Simulation summary

tetragonal Ti₃Cu₂Pd (P4/mmm), using the Ti₃Ir₂Pd cell parameters by HSE06 → density of states within about 0.2 eV of the Fermi level 0.955 states/eV per atom
WAlO4 (Cmmm), -1% biaxial strain in the (001) plane by PBEsol (remark: without LO-TO splitting) → highest zone-center phonon frequency 891 cm⁻¹
CaMnTe2O8 (C2/m) by PBEsol → elastic Debye temperature 382.9 K
orthorhombic Mg₂Cd₂ZnSe₅ (Imm2) by r2SCAN → formation energy -1.05 eV per atom
orthorhombic NbVRh₄Sn₂ (Cmmm) by rSCAN (remark: not the ground state) → density of states within about 0.4 eV of the Fermi level 0.490 states/eV per atom, spin polarisation near the Fermi level 23.47 %, largest spin moment on one atom 1.890 μB
Y2HfN3 (I4/mmm) by MACE-MPA-0 (machine-learned potential) → shear modulus (Hill average) 127.1 GPa, Young's modulus (Hill average) 308.8 GPa, elastic constant C11 347.5 GPa, elastic constant C12 96.31 GPa, elastic constant C13 97.79 GPa, elastic constant C33 346.5 GPa
SnSi5 (P3m1), +3% biaxial strain in the (0001) plane by SCAN → energy relative to the unstrained cell 23.96 meV/atom, mean in-plane stress, positive in tension 5.458 GPa
cubic LiTiPdGa (F-43m) by BEEF-vdW → formation energy -0.51 eV per atom
cubic TaMo₂ (Fd-3m) by PBEsol+DMFT → largest lasting moment of a d shell in the paramagnet 0.075 μB, largest instantaneous moment of a d shell 1.751 μB, mass enhancement of the quasiparticles 1.068
tetragonal SnSe₂ (I-42d), -3% [110] uniaxial strain by PBEsol (remark: doubtful: it relaxed to a cell whose proportions differ from the given one's by over 8%) → lowest optical phonon at the zone centre (negative if imaginary) 24.64 cm⁻¹
cubic V₆RhCo (Pm-3) by r2SCAN → density of states within about 0.2 eV of the Fermi level 0.682 states/eV per atom
cubic Na₃AuO (Pm-3m), (001)-plane biaxial strain: +2% by PBEsol (remark: without LO-TO splitting) → highest zone-center phonon frequency 394 cm⁻¹
hexagonal LaAuAl (P-62m) by HSE06 → theoretical band gap 0.00 eV
cubic ZrO₂ by PET-OMAD-S (machine-learned potential) → volume 10.8 Å³ per atom [measured: volume = 10.99 Å³/atom (diffraction)]
BeCd2Te3 (P3m1) by PBEsol+D3(BJ) → theoretical band gap 1.16 eV
rhombohedral Si₃H₁₂GaN (R3m) by vdW-DF2 → shear modulus (Hill average) 2.82 GPa, Young's modulus (Hill average) 7.62 GPa, elastic constant C11 13.52 GPa, elastic constant C12 7.45 GPa, elastic constant C13 4.42 GPa
NiSi2 (Fm-3m), +2% uniaxial strain along [110] by PBEsol → volume 13.1 Å³ per atom [measured: unstrained NiSi2 (Fm-3m): volume = 13.17 Å³/atom (diffraction)]
trigonal ScAuS₂ (P3m1) by r2SCAN → lowest optical phonon at the zone centre (negative if imaginary) -79.84 cm⁻¹, mean electronic relative permittivity 9.545, long-wavelength refractive index (mean over directions) 3.090
rhombohedral In₂Al₃P₄Sb (R3m) by r2SCAN → theoretical band gap 0.96 eV
tetragonal CaSr₃S₄ (P4/mmm) by PBEsol → volume 25.6 Å³ per atom
SrCaCl2 (R-3m) by LDA (remark: without LO-TO splitting) → highest zone-center phonon frequency 259 cm⁻¹
cubic Hg₄TeSe₃ (P-43m) by PBEsol (remark: metallic, and in good metals electrons carry most of the heat; the lattice part leaves out scattering by electrons, so may be too high) → mean lattice thermal conductivity at 300 K 0.738 W/(m K), mean lattice thermal conductivity at 300 K with a single isotope of each element 0.739 W/(m K)
trigonal YAgSe₂ (P3m1) by r2SCAN → lowest optical phonon at the zone centre (negative if imaginary) 54.57 cm⁻¹, mean lattice thermal conductivity at 300 K 0.820 W/(m K), lattice thermal conductivity across the c axis at 300 K 0.971 W/(m K), lattice thermal conductivity along the c axis at 300 K 0.520 W/(m K), mean lattice thermal conductivity at 300 K with a single isotope of each element 0.822 W/(m K)
tetragonal Sc₃SiO (P4/mbm) by PBEsol → bulk modulus 121 GPa
cubic TiRuRhSn (F-43m) by r2SCAN → density of states within about 0.2 eV of the Fermi level 1.126 states/eV per atom, mean Fermi velocity 1.935 10⁵ m/s, Drude plasma energy (mean over directions) 2.969 eV, resistivity times mean free path, ρλ (mean over directions) 11.72 10⁻¹⁶ Ω m²
A15 Nb₃Sn (Pm-3n), +2% [111] uniaxial strain by PBEsol (remark: without LO-TO splitting) → highest zone-center phonon frequency 214 cm⁻¹
HfW2TiSi4 (Pm) by PBEsol → bulk modulus 190 GPa
orthorhombic AgAuCuTaTe₄ (P222) by PBEsol → hole mass (harmonic mean over directions) 0.378 m_e, shear modulus (Hill average) 16.55 GPa, Young's modulus (Hill average) 41.72 GPa, Poisson's ratio (Hill average) 0.261, longitudinal speed of sound in a polycrystal 2.576 km/s
tetragonal CsRbMg₂P₂ (P4mm) by PET-MAD-S 1.6 (machine-learned potential) → volume 28.0 Å³ per atom
cubic MnZrF₆, (001)-plane biaxial strain: +1% by r2SCAN → net magnetic moment 0.62 μB per atom
NaYS2 (P-3m1) by sX-LDA → theoretical smallest direct gap 3.495 eV
HfNi3 (Pm-3m) by HSE06 → density of states within about 0.2 eV of the Fermi level 0.157 states/eV per atom, mean Fermi velocity 3.360 10⁵ m/s, shear modulus (Hill average) 90.53 GPa, Young's modulus (Hill average) 234.8 GPa, elastic constant C11 304.5 GPa, elastic constant C12 136.6 GPa